Simulation summary

formula & space group & system & experiment & method & result \\
\hline
MgAl2SnO6 & No. 146 & (0001) biaxial strain, ε = +1% & - & r2SCAN meta-GGA & length of lattice vector a 5.061 Å; c-axis length 13.32 Å; calculated density 4.940 g cm⁻³; average nearest-neighbor distance ⟨dNN⟩ 1.912 Å; min. Mg–1NN distance 2.050 Å; first-shell Mg bond distance (max.) 2.155 Å \\
CsRb2Au3 & No. 123 & - & - & r2SCAN meta-GGA & length of lattice vector a 4.161 Å; c-axis length 12.46 Å; calculated density 6.891 g cm⁻³; average nearest-neighbor distance ⟨dNN⟩ 3.573 Å \\
PNO & Cc & - & - & HSE06 hybrid DFT & length of lattice vector a 6.619 Å; lattice parameter b 6.626 Å; c-axis length 4.634 Å; calculated density 2.642 g cm⁻³; average nearest-neighbor distance ⟨dNN⟩ 1.563 Å; cell angle beta (conventional cell) 131.0 ° \\
ε-InSe & P-6m2 & at 2 GPa & InSe (P-6m2) at ambient pressure: a = 4.005, c = 16.64 Å (X-ray diffraction); InSe (phase not stated) at ambient pressure: density = 5.55 g/cm³ & r2SCAN+D3(BJ) & length of lattice vector a 3.969 Å; c-axis length 16.31 Å; calculated density 5.786 g cm⁻³; average nearest-neighbor distance ⟨dNN⟩ 2.623 Å; min. In–1NN distance 2.623 Å; first-shell In bond distance (max.) 2.755 Å \\
TiAl3-type Pd3In & - & pressurized to 7.5 GPa & Pd3In (I4/mmm) at ambient pressure: a = 4.1, c = 7.476 Å & r2SCAN meta-GGA & length of lattice vector a 4.062 Å; c-axis length 7.432 Å; calculated density 11.75 g cm⁻³; average nearest-neighbor distance ⟨dNN⟩ 2.753 Å; min. Pd–1NN distance 2.753 Å; first-shell Pd bond distance (max.) 2.873 Å \\
Cs2Ag2HfSe4 & No. 21 & - & - & HSE06 hybrid DFT & length of lattice vector a 6.389 Å; lattice parameter b 14.58 Å; c-axis length 6.363 Å; calculated density 5.469 g cm⁻³; average nearest-neighbor distance ⟨dNN⟩ 2.837 Å; average distance between Se and its 3 nearest neighbours 2.650 Å \\
hcp Lu & - & (11-20) biaxial strain, ε = +1% & unstrained Lu (hcp, P63/mmc): a = 3.5, c = 5.55 Å (298 K), density = 9.85 g/cm³ (293 K) & r2SCAN meta-GGA & length of lattice vector a 3.527 Å; c-axis length 5.505 Å; calculated density 9.876 g cm⁻³; average nearest-neighbor distance ⟨dNN⟩ 3.419 Å; min. Lu–1NN distance 3.419 Å; first-shell Lu bond distance (max.) 3.527 Å \\
Sr2AgAl & No. 5 & - & - & r2SCAN meta-GGA & length of lattice vector a 5.053 Å; lattice parameter b 11.40 Å; c-axis length 4.574 Å; calculated density 3.908 g cm⁻³; average nearest-neighbor distance ⟨dNN⟩ 2.993 Å; average distance between Al and its 2 nearest neighbours 2.597 Å \\
Cr2Mn & Cmcm & -1.6% biaxial strain in the (010) plane & - & r2SCAN meta-GGA & length of lattice vector a 2.763 Å; lattice parameter b 12.04 Å; c-axis length 3.912 Å; calculated density 8.113 g cm⁻³; average nearest-neighbor distance ⟨dNN⟩ 2.395 Å; min. Mn–1NN distance 2.395 Å \\
ordered Sn0.125Ge0.25Si0.625 & No. 160 & - & - & r2SCAN meta-GGA & length of lattice vector a 3.984 Å; c-axis length 39.16 Å; calculated density 3.743 g cm⁻³; average nearest-neighbor distance ⟨dNN⟩ 2.396 Å \\
HgGaSbTe & R3m & - & - & r2SCAN meta-GGA & length of lattice vector a 4.452 Å; c-axis length 22.31 Å; calculated density 6.759 g cm⁻³; average nearest-neighbor distance ⟨dNN⟩ 2.684 Å \\
NaZnAsO4 & No. 82 & - & - & r2SCAN meta-GGA & length of lattice vector a 5.083 Å; c-axis length 7.704 Å; calculated density 3.791 g cm⁻³; average nearest-neighbor distance ⟨dNN⟩ 1.826 Å \\
Ca2Pt3Zn & No. 166 & - & - & r2SCAN meta-GGA & length of lattice vector a 5.561 Å; c-axis length 12.34 Å; calculated density 11.02 g cm⁻³; average nearest-neighbor distance ⟨dNN⟩ 2.748 Å; average distance between Ca and its 16 nearest neighbours 3.195 Å \\
PtTe2 & P-3m1 & -0.5% uniaxial strain along [11-20] & unstrained PtTe2 (CdI2 type, P-3m1): a = 4.018, c = 5.212 Å, density = 9.8 g/cm³ (single crystal, slightly Pt-deficient, trace S, hydrostatic weighing) & r2SCAN meta-GGA & length of lattice vector a 4.046 Å; c-axis length 5.537 Å; calculated density 9.558 g cm⁻³; average nearest-neighbor distance ⟨dNN⟩ 2.703 Å; min. Pt–1NN distance 2.703 Å; first-shell Pt bond distance (max.) 2.708 Å \\
CaPtGe & No. 44 & - & - & r2SCAN meta-GGA & length of lattice vector a 4.336 Å; lattice parameter b 7.321 Å; c-axis length 7.475 Å; calculated density 8.615 g cm⁻³; average nearest-neighbor distance ⟨dNN⟩ 2.696 Å; min. Pt–1NN distance 2.528 Å \\
In2S & Cmcm & - & In2S (phase not stated): density = 5.87 g/cm³ & r2SCAN meta-GGA & length of lattice vector a 3.956 Å; lattice parameter b 12.61 Å; c-axis length 5.955 Å; calculated density 5.853 g cm⁻³; average nearest-neighbor distance ⟨dNN⟩ 2.762 Å; min. S–1NN distance 2.729 Å \\